Task: estimate the HSE06 result for RbLi3SiO4 in P2.
Answer: calculated lowest direct bandgap 6.36 eV

Q: What does HSE06 give for ordered K0.5Li0.5ZnP in P-3m1?
A: The calculated lowest direct bandgap is 2.24 eV.

Q: What does HSE06 give for Cs2TlNbTe4 in I-42m?
A: The calculated lowest direct bandgap is 2.16 eV and the bandgap calculated with spin–orbit coupling (SOC) is 1.90 eV.

Q: What does r2SCAN+rVV10 give for hexagonal NiSe in P63/mmc?
A: The calculated lowest direct bandgap is 0.50 eV.

Q: What does HSE06 give for CsCuF3 in I4/mcm?
A: The calculated lowest direct bandgap is 4.94 eV and the mass per unit volume is 4.91 g/cm^3.

Task: estimate the HSE06 result for Ag2HgSI2 in C2221.
Answer: calculated lowest direct bandgap 1.91 eV

Task: estimate the HSE06 result for CuCoSe2Br4 in Cc.
Answer: calculated lowest direct bandgap 1.10 eV

Task: estimate the r2SCAN+rVV10 result for RbTiCl4 in Cmcm.
Answer: calculated lowest direct bandgap 0.80 eV

Task: estimate the r2SCAN+rVV10 result for V2O5 in C2/m.
Answer: calculated lowest direct bandgap 2.65 eV
When V2O5 (Pmmn) is measured, the smallest direct gap is 2.3 eV (powder, diffuse reflectance).

Task: estimate the r2SCAN+rVV10 result for HgPt2I6 in I4/mcm.
Answer: calculated lowest direct bandgap 1.51 eV

Task: estimate the HSE06 result for ordered Cs1.5K0.5O in R-3m.
Answer: calculated lowest direct bandgap 2.08 eV, mass per unit volume 3.87 g/cm^3 and energy relative to competing phases 4 meV atom⁻¹

Task: estimate the HSE06 result for LiYSe2 in R-3m.
Answer: calculated lowest direct bandgap 3.64 eV, mass per unit volume 4.58 g/cm^3 and energy relative to competing phases -42 meV atom⁻¹

Task: estimate the r2SCANh result for TiO2 in Pnma.
Answer: calculated lowest direct bandgap 4.71 eV, mass per unit volume 2.72 g/cm^3 and energy relative to competing phases 69 meV atom⁻¹
When TiO2 (anatase, I41/amd) is measured, the smallest direct gap is 3.5 eV. When TiO2 (phase not stated) is measured, the density is 4.26 g/cm³.

Q: What does PBE give for GaTeI in Pnnm?
A: The calculated lowest direct bandgap is 1.55 eV.

Q: What does HSE06 give for AgBeAsO4 in R-3m?
A: The calculated lowest direct bandgap is 4.13 eV.

Q: What does PBE give for K2AgVSe4 in Fddd?
A: The calculated lowest direct bandgap is 0.90 eV.